WFe5Al2 [I4/mmm] by DFT (r2SCAN) -> net magnetic moment 0.00 μB per atom
Co2Pt [#12] by DFT (r2SCAN) -> net magnetic moment 1.46 μB per atom
Ca5CrN5 [#12] by DFT (r2SCAN) -> net magnetic moment 0.00 μB per atom
UPtAl [#189] by DFT (r2SCAN) -> net magnetic moment 0.00 μB per atom [experimental value: saturation moment per atom = 0.46 μB (magnetisation along the easy c axis)]
Li2ScPuTe4 [P2/m] by r2SCAN+rVV10 -> net magnetic moment 0.00 μB per atom
C18H6Mn3O12 [P21/c] by r2SCAN+rVV10 -> net magnetic moment 0.04 μB per atom
RhPd12Pt3 [#123] by DFT (r2SCAN) -> net magnetic moment 0.43 μB per atom
Hf4CuGe [#97] by DFT (r2SCAN) -> net magnetic moment 0.10 μB per atom